gamma-Fe2SiO4; r2SCAN+U; largest atomic magnetic moment: 3.50 Bohr magnetons; μ_0M_s: 0.00 T; E(lowest non-FM order) − E(FM): -6 meV per magnetic atom; vs experiment: Fe2SiO4 (fayalite, Pnma): ordered moment 3.88 μB (for Fe, 10 K, M1 site, canted, neutron diffraction)
Lu2HfO5 [Cmcm]; PBE0; volume: 14.9 Å³ per atom
NaCa2Zn4N4F [R3m]; a learned potential, on a structure that the potential relaxed and DFT didn't; MLIP-relaxed volume (no DFT relaxation): 12.74 Å³ per atom; formation energy from a machine-learning potential on its own relaxed structure without DFT relaxation: -0.850 eV/atom; MLP-predicted formation energy with respect to competing phases for a structure relaxed by the MLP only, without DFT: 69 meV per atom
Ra2AuP [Fm-3m]; r2SCAN+rVV10; total magnetic moment per atom: 0.00 Bohr magnetons per atom
PbZrO3 [Imma]; DFT-r2SCAN; shear modulus of elasticity: 76 GPa; E: 197 GPa
Si17C18 [Cm]; DFT-r2SCAN; D_calc: 3.23 g/cm^3; energy relative to competing phases: 46 meV per atom; cohesive energy: 6.43 eV/atom
KBa2CaHf3TaO12 [P1], temperature: 300; DFT-r2SCAN; largest eigenvalue of κ_lat (r2SCAN, phonon BTE, T = 300 K): 2.03 W m-1 K-1; directionally averaged lattice thermal conductivity κl at 300 K for a monoisotopic composition (Peierls–Boltzmann equation, r2SCAN): 1.91 W m-1 K-1; Γ_4ph/Γ_total of heat-carrying phonons at 300 K (r2SCAN, BTE): 22.9 %; r2SCAN BTE mean free path Λ50 at 50% thermal conductivity accumulation at 300 K: 1.5 nm; lattice thermal conductivity along the a axis at 300 K from the Boltzmann transport equation with r2SCAN: 1.77 W m-1 K-1; lattice thermal conductivity along the b axis at 300 K (BTE, r2SCAN): 1.95 W m-1 K-1
Fe2CoNi(331) [Fm-3m]; DFT-r2SCAN; E_surf: 2.39 J m⁻²
LuSc2TcC4 [Immm]; DFT-r2SCAN; calculated energy gap: 0.00 eV
CoRh2O4 [Fd-3m], element: O, hole: whole; r2SCAN, with a whole hole; O K-edge E0 (first inflection, FCH): 531.0 eV; position of the lowest-energy peak in the oxygen K-edge X-ray absorption spectrum calculated with a full 1s core hole: 531.6 eV; absorption cross-section at the first O K-edge peak with a full core hole: 1.825 Mb; O K-edge XANES main peak position with a full core hole: 531.6 eV
CoSe [F-43m]; DFT-r2SCAN; volume: 21.0 Å³ per atom; vs experiment: CoSe (P63/mmc): volume 15.12 Å³/atom (diffraction)
Ta3SeS8 [P2_1/m]; r2SCAN, for the best-conducting or the mean polarisation; lowest plasmon energy for the most conductive or the average polarisation: 2.90 eV